Within CAM-B3LYP, InGa₂BSb₃P (Cm) (biaxially strained by -1% in the (010) plane) is found to have a calculated lowest direct bandgap of 2.180 eV, a strain energy E_s of 2.657 meV atom⁻¹ and an average in-plane normal stress (+ tensile, − compressive) of -1.729 GPa.

Within DFT (LDA), BiSbO₃ (Pna2₁) (uniaxial strain ∥ [100]: -1.5%) is found to have a calculated lowest direct bandgap of 2.352 eV.

AuCuSc2Te4 (I-42m) was studied in DFT (r2SCAN), where its calculated lowest direct bandgap equals 0.957 eV.

YAlN₂ (P3m1) (biaxially strained by -1% in the (101̄0) plane) was studied in hybrid DFT (HSE06), where its calculated lowest direct bandgap equals 3.587 eV.

BaScCuTe₃ (Cmcm) was studied in B3PW91, where its calculated lowest direct bandgap equals 1.677 eV.

Within hybrid DFT (HSE06), ferroselite (FeSe₂) (biaxially strained by +2% in the (010) plane) is found to have a calculated lowest direct bandgap of 2.132 eV.

Within hybrid DFT (HSE06), Tl₂CdSnTe₄ (I4̄2m) is found to have a calculated lowest direct bandgap of 0.561 eV.

Sc₄In₃GaO₁₂ (P1̄) was studied in DD-RSH-CAM, where its calculated lowest direct bandgap equals 5.753 eV.

When unstrained MoTe2 (P63/mmc) is measured, the smallest direct gap is 1.03 eV (room-temperature photoluminescence). 3R-MoTe₂ (R3m) (biaxially strained by -1.5% in the (0001) plane) was studied in B3LYP, where its calculated lowest direct bandgap equals 2.088 eV.

Within DSH, SrGeSO6 (P312) is found to have a calculated lowest direct bandgap of 7.851 eV.

Within DFT (r2SCAN), PbTi₂SnO₆ (Amm2) (biaxially strained by +1.2% in the (001) plane) is found to have a calculated lowest direct bandgap of 1.517 eV.

Within rVV10, Pb₂CdI₆ (P3̄1m) (biaxially strained by -0.75% in the (0001) plane) is found to have a calculated lowest direct bandgap of 2.348 eV.

Within DD-RSH-CAM+SOC, Zn₂HfO₄ (C2/m) is found to have a calculated lowest direct bandgap of 6.156 eV.

Within hybrid DFT (HSE06), InMoO₄F (C2/m) (uniaxial strain ∥ [001]: +1.5%) is found to have a calculated lowest direct bandgap of 5.551 eV.

Within evGW@r2SCAN, Sn₂Be₂SSe₃ (P3m1) is found to have a calculated lowest direct bandgap of 1.180 eV.

Sn₃SeTe₂ (C2/c) (keeping the Pb₃SeTe₂ lattice) was studied in hybrid DFT (HSE06), where its calculated lowest direct bandgap equals 0.304 eV.

Bi₃SbSe₂Te₄ (R3m) (uniaxial strain ∥ [11̄00]: -1.5%) was studied in r2SCAN+D3(BJ), where its calculated lowest direct bandgap equals 0.740 eV.

LaSi₂TaO₈ (I4̄m2) was studied in GW (G₀W₀@r2SCAN), where its calculated lowest direct bandgap equals 5.024 eV.

Within DFT (LDA), CaPtH2 (R-3m) is found to have a calculated lowest direct bandgap of 0.566 eV.

Within rMS-RPBEl, K₂Ca₂PAs (P4mm) is found to have a calculated lowest direct bandgap of 1.992 eV.

Within B3LYP, InGa₂AlSb₄ (Amm2) (biaxially strained by -3% in the (100) plane) is found to have a calculated lowest direct bandgap of 1.066 eV.

In the lab, unstrained HfO2 (phase not stated) shows a smallest direct gap of 5.9 eV. Within GLLB-SC, cotunnite HfO2 (Pnma) (-2% uniaxial strain along [010]) is found to have a calculated lowest direct bandgap of 5.699 eV.

Experiment gives unstrained CaMoO4 (I41/a) a band gap of 4.76 eV (single crystal, optical absorption edge). scheelite-type CaMoO4 (I41/a) (+2% biaxial strain in the (001) plane, other dimensions held) was studied in RS-DDH, where its calculated lowest direct bandgap equals 5.888 eV.

Within DD-r2SCANH, CaN2Cl2 (C2/m) is found to have a calculated lowest direct bandgap of 10.22 eV.

Within RS-DDH, LiBSe₂ (I4̄2d) is found to have a calculated lowest direct bandgap of 3.074 eV.

In experiments on MgZn2O3 (alloy, P63mc), the band gap is 3.99 eV (film, optical transmission). Within hybrid DFT (HSE06), MgZn₂O₃ (Pmm2) is found to have a calculated lowest direct bandgap of 3.079 eV.

CaSO₄ (I4₁/amd) was studied in hybrid DFT (HSE06), where its calculated lowest direct bandgap equals 8.072 eV.

Measurements on CdS (P63mc) find a band gap of 2.4 eV (greenockite). wurtzite CdS was studied in TASK, where its calculated lowest direct bandgap equals 2.718 eV.

TiSnPtSe₆ (P312) was studied in HSE03, where its calculated lowest direct bandgap equals 0.908 eV.

Within DD-r2SCANH, Ag₂SnGeBr₆ (R3) (uniaxial strain ∥ [0001]: -4.5%) is found to have a calculated lowest direct bandgap of 4.393 eV.

As measured, BN (hexagonal layered, P63/mmc) has a smallest direct gap of 6.36 eV (film, 300 K, photocurrent excitation spectroscopy). w-BN (biaxially strained by +1% in the (112̄0) plane) was studied in DFT (PBEsol), where its calculated lowest direct bandgap equals 8.075 eV.

Within HSE06@PBE, rock salt BaTe (Fm3̄m) is found to have a calculated lowest direct bandgap of 2.581 eV.